Computed values

Q: What does DD-r²SCANH with spin-orbit coupling give for Cs2LuAlO4 [P21]?
A: The theoretical bandgap is 6.8 eV.

Q: What does HSE06 hybrid DFT give for Bi₂AcO₄I [P4/mmm, No. 123]?
A: The theoretical bandgap is 2.0 eV.

Task: estimate the HSE06 hybrid DFT result for Na₂SrCdSb₂ [Pmc2₁, No. 26].
Answer: theoretical bandgap 0.8 eV

Q: What does HSE06 hybrid DFT give for CaNb₂N₄ [Pc, No. 7]?
A: The theoretical bandgap is 2.2 eV.

Q: What does HSE06 hybrid DFT give for Li3(BF4)F2 [C2]?
A: The theoretical bandgap is 9.3 eV.

Q: What does HSE06 hybrid DFT give for Mg₂VN₃ [Cmc2₁, No. 36]?
A: The theoretical bandgap is 3.1 eV.

Task: estimate the r2SCAN meta-GGA result for NaCaSbO₄ [Pmc2₁, No. 26].
Answer: theoretical bandgap 2.9 eV

Q: What does r2SCAN meta-GGA give for K₂COS₂·2H₂O [C2, No. 5]?
A: The theoretical bandgap is 3.1 eV.

Q: What does HSE06 hybrid DFT give for CsRb2BiF6 [P21]?
A: The theoretical bandgap is 6.4 eV.

Task: estimate the GW (G₀W₀@r²SCAN) result for AgReO4 [I41/a].
Answer: theoretical bandgap 4.1 eV

In the lab, RbF (phase not stated) shows a band gap of 10.3 eV (single crystal, direct).
Task: estimate the DD-r²SCANH with spin-orbit coupling result for RbF [R3m].
Answer: theoretical bandgap 11.1 eV

Task: estimate the r²SCAN+rVV10 result for Hf₅CuTe₂ [I4/mcm, No. 140].
Answer: theoretical bandgap 0.0 eV

Q: What does HSE06 hybrid DFT give for ordered HgBr₀.₅Cl₀.₅ [I4mm, No. 107]?
A: The theoretical bandgap is 3.1 eV.

Q: What does HSE06 hybrid DFT give for AgMg₂AlS₄ [Pmn2₁, No. 31]?
A: The theoretical bandgap is 3.8 eV.

Task: estimate the r²SCANh result for K₂MnOF₄ [P4/mmm, No. 123].
Answer: theoretical bandgap 3.0 eV

Q: What does r2SCAN meta-GGA give for Fe₅GeB₂ [I4/mcm, No. 140]?
A: The theoretical bandgap is 0.0 eV.

Task: estimate the HSE06 hybrid DFT result for RbCd₄As₃ [P4/mmm, No. 123].
Answer: theoretical bandgap 0.6 eV

Task: estimate the HSEsol result for ordered K₀.₈Li₀.₂AlTe₂ [I4̄, No. 82].
Answer: theoretical bandgap 2.9 eV

Task: estimate the HSE06 hybrid DFT result for Lu₄BiO₄Br [P1̄, No. 2].
Answer: theoretical bandgap 1.8 eV

Task: estimate the HSE06 hybrid DFT result for indium(I) iodide [Cmcm, No. 63].
Answer: theoretical bandgap 1.4 eV

As measured, CsHgBr3 (trigonal noncentrosymmetric, P32) has a band gap of 3.0 eV (powder, UV-vis diffuse reflectance).
Q: What does HSE06 hybrid DFT give for CsHgBr₃ [P3₁21, No. 152]?
A: The theoretical bandgap is 2.1 eV.

Task: estimate the HSE06 hybrid DFT result for Ra₂ScNbO₆ [I4/mmm, No. 139].
Answer: theoretical bandgap 4.2 eV

Q: What does r²SCAN+U+rVV10 give for RbMnTiO₄ [C2/m, No. 12]?
A: The theoretical bandgap is 1.0 eV.

Q: What does r²SCANh give for NaSrP [P-62m]?
A: The theoretical bandgap is 2.2 eV.